Calculated properties

At the DFT-r2SCAN level, ordered In$_{0.25}$Al$_{0.75}$Sb (R3m) (lattice parameters set to GaAl$_{3}$Sb$_{4}$ values) (remark: without LO-TO splitting) shows a highest zone-center phonon of 344 cm⁻¹.
According to DFT-r2SCAN, Cd2 Ga1 Zr1 (I4/mmm) (lattice parameters set to ZrGaTl$_{2}$ values) (remark: without LO-TO splitting) has a highest zone-center phonon of 161 cm⁻¹.
At the DFT-PBEsol level, Cd1 Ge1 Li2 S2 Te2 (Fmm2) (remark: without LO-TO splitting) shows a highest zone-center phonon of 414 cm⁻¹.
At the DFT (LDA) level, Heusler Co$_{2}$MnSb (Fm$\bar{3}$m) (remark: without LO-TO splitting) shows a highest zone-center phonon of 244 cm⁻¹.
At the r2SCAN+D4 level, Ca2 F2 S1 (P$\bar{3}$m1) ([0001]–[1$\bar{1}$00] shear strain: +3%) (remark: without LO-TO splitting) shows a highest zone-center phonon of 336 cm⁻¹.
At the DFT-PBEsol level, diamond (carbon) (-1.5% biaxial strain parallel to (110)) (remark: without LO-TO splitting) shows a highest zone-center phonon of 1363 cm⁻¹. Experimentally, unstrained C (diamond, Fd-3m) has a highest zone-centre phonon of 1332 cm⁻¹ (single crystal, Raman).
At the LDA+U level, ordered CrS$_{1.5}$Se$_{0.5}$ (P3m1) (under 6 GPa pressure) (remark: without LO-TO splitting) shows a highest zone-center phonon of 522 cm⁻¹.
At the DFT-HSE06 level, S3 Sc2 Y1 (P$\bar{3}$m1) (remark: without LO-TO splitting) shows a highest zone-center phonon of 321 cm⁻¹.
At the HSE06+D3(BJ) level, Ga3Al3TeSe2S3 (P31m) (remark: without LO-TO splitting) shows a highest zone-center phonon of 438 cm⁻¹.
At the DFT-r2SCAN level, GaAl3AsBi3 (P3m1) (remark: without LO-TO splitting) shows a highest zone-center phonon of 341 cm⁻¹.
At the DFT-PBEsol level, Na2InYIBr5 (P1) (on the lattice of Na2InSbIBr5) (remark: without LO-TO splitting) shows a highest zone-center phonon of 184 cm⁻¹.
At the PET-OMAD-S (machine-learned potential) level, As1 Ga1 N3 Sc3 (P3m1) (remark: doubtful: it relaxed to a cell whose proportions differ from the given one's by over 8%; without LO-TO splitting) shows a highest zone-center phonon of 642 cm⁻¹.
According to DFT-PBEsol, Au1 Br3 I1 K1 Rb1 (Pm) (remark: without LO-TO splitting) has a highest zone-center phonon of 180 cm⁻¹.
According to r2SCAN+D3(BJ), In1 Si1 Te3 (P$\bar{3}$1m) (+0.8% biaxial strain parallel to (0001)) (remark: without LO-TO splitting) has a highest zone-center phonon of 489 cm⁻¹.
According to DFT-HSE06, Cd1 Nb1 Ni6 (P4/mmm) (remark: without LO-TO splitting) has a highest zone-center phonon of 268 cm⁻¹.
According to DFT-r2SCAN, VRuAs (F-43m) (remark: without LO-TO splitting) has a highest zone-center phonon of 260 cm⁻¹.
According to DFT-PBEsol, Ti4Ni3Cu (Pmmm) (remark: without LO-TO splitting) has a highest zone-center phonon of 281 cm⁻¹.
According to DFT-PBEsol, Ag3 Sb11 (Cm) (remark: without LO-TO splitting) has a highest zone-center phonon of 187 cm⁻¹.
At the DFT-r2SCAN level, Cu2 Sn3 (P$\bar{3}$m1) (remark: without LO-TO splitting) shows a highest zone-center phonon of 168 cm⁻¹.
According to HSE06+D3, ordered BCl$_{0.5}$Br$_{2.5}$ (Pm) (under 2 GPa pressure) (remark: without LO-TO splitting) has a highest zone-center phonon of 921 cm⁻¹.
According to PET-MAD-S 1.6 (machine-learned potential), CuNb2Sb3 (P-4m2) (+1.5% uniaxial strain along [001], other dimensions held) (remark: without LO-TO splitting) has a highest zone-center phonon of 202 cm⁻¹.
According to HSE06+D3(BJ), Bi1 Ga1 Se1 (P2$_{1}$/m) (lattice parameters set to AlBiSe values) (remark: without LO-TO splitting) has a highest zone-center phonon of 269 cm⁻¹.
At the DFT-r2SCAN level, Al1 Ga4 N6 Y1 (P3m1) (remark: without LO-TO splitting) shows a highest zone-center phonon of 781 cm⁻¹.
According to PET-OMAD-S (machine-learned potential), H6 Rb2 Si1 (Fm$\bar{3}$m) (remark: without LO-TO splitting) has a highest zone-center phonon of 1734 cm⁻¹. Experimentally, H6 Rb2 Si1 (Fm-3m) has a highest zone-centre phonon of 1742 cm⁻¹ (powder, Raman).